1. TiAl3-type Pt3V: r²SCAN (remark: doubtful) enthalpy of formation -0.51 eV/atom [measured: formation enthalpy -110 kJ/mol (direct synthesis calorimetry at 1473 K)]
2. Al2CuTi (P-6m2): WC (remark: doubtful: it includes the strain energy of another functional's geometry) enthalpy of formation -0.25 eV/atom
3. AlWCAs (P3m1): GGA-PBEsol enthalpy of formation 0.35 eV/atom
4. titanium nitride: vdW-DF-C09 enthalpy of formation -2.27 eV/atom [measured: formation enthalpy -337.86 kJ/mol, or -1.7508 eV/atom (298 K)]
5. NaCl-type strontium oxide: PBE+D3 enthalpy of formation -2.80 eV/atom [measured: formation enthalpy -590.4 kJ/mol (298 K)]
6. MoTaW2 (F-43m): PET-OMAD-S (machine-learned potential) enthalpy of formation -0.09 eV/atom
7. AlInPSb (P3m1): GGA-PBE enthalpy of formation -0.24 eV/atom
8. Al4AsP3 (P-4m2): r²SCAN (remark: doubtful: it includes the strain energy of another functional's geometry) enthalpy of formation -0.72 eV/atom
9. rock-salt SrS (Fm-3m): DFT-LDA enthalpy of formation -2.33 eV/atom [measured: formation enthalpy -2.348 eV/atom (298 K)]
10. AgPt2Ti (P-6m2): PET-OMat-S (machine-learned potential) enthalpy of formation -0.43 eV/atom
11. Al2AsInP2 (I-4m2): GGA-PBE enthalpy of formation -0.45 eV/atom
12. C4NbTa2Ti (I-4m2): r2SCAN+SOC (remark: doubtful: it includes the strain energy of another functional's geometry) enthalpy of formation -0.85 eV/atom
13. NTiW (P3m1): r²SCAN enthalpy of formation -0.85 eV/atom
14. Sc2AlN3 (I4/mmm): TPSS (remark: doubtful: it includes the strain energy of another functional's geometry) enthalpy of formation -1.67 eV/atom
15. BeAl2C2 (P-3m1): GGA-PBEsol enthalpy of formation 0.22 eV/atom
16. NbTaW2 (Cmm2): GGA-PBEsol enthalpy of formation -0.05 eV/atom
17. C15 CaPt2: revPBE enthalpy of formation -0.89 eV/atom
18. Mo3Ta (Cmmm): GGA-PBEsol enthalpy of formation -0.07 eV/atom
19. Ge2NbRu (I-4m2): GGA-PBEsol enthalpy of formation -0.14 eV/atom
20. GePtZr (F-43m): DFT-LDA enthalpy of formation -1.05 eV/atom
21. LaAl2As2 (P-3m1): PET-OMat-S (machine-learned potential) enthalpy of formation -0.59 eV/atom
22. Hf3N4Ti (Pm-3m): r²SCAN enthalpy of formation -1.88 eV/atom
23. D022 Ga3Nb: WC enthalpy of formation -0.35 eV/atom
24. GeO4Si (Cmmm): MS2 enthalpy of formation -2.28 eV/atom
25. TaCo2Ag (P4/mmm): GGA-PBE enthalpy of formation 0.14 eV/atom
26. PtRuTa2 (I4/mmm): r²SCAN enthalpy of formation -0.52 eV/atom
27. Ta2CuAl (P4/mmm): PET-OMat-S (machine-learned potential) enthalpy of formation -0.08 eV/atom
28. AlCNb2 MAX phase: PET-OMAD-S (machine-learned potential) enthalpy of formation -0.58 eV/atom
29. BeCd2SeTe2 (I-4m2): r²SCAN enthalpy of formation -0.55 eV/atom
30. AlAsIn2Sb2 (I-4m2): GGA-PBEsol enthalpy of formation -0.11 eV/atom
31. Al2N4ScY (R-3m): GGA-PBEsol enthalpy of formation -1.51 eV/atom
32. TaTi2C3 (P-3m1): GGA-PBEsol enthalpy of formation -0.89 eV/atom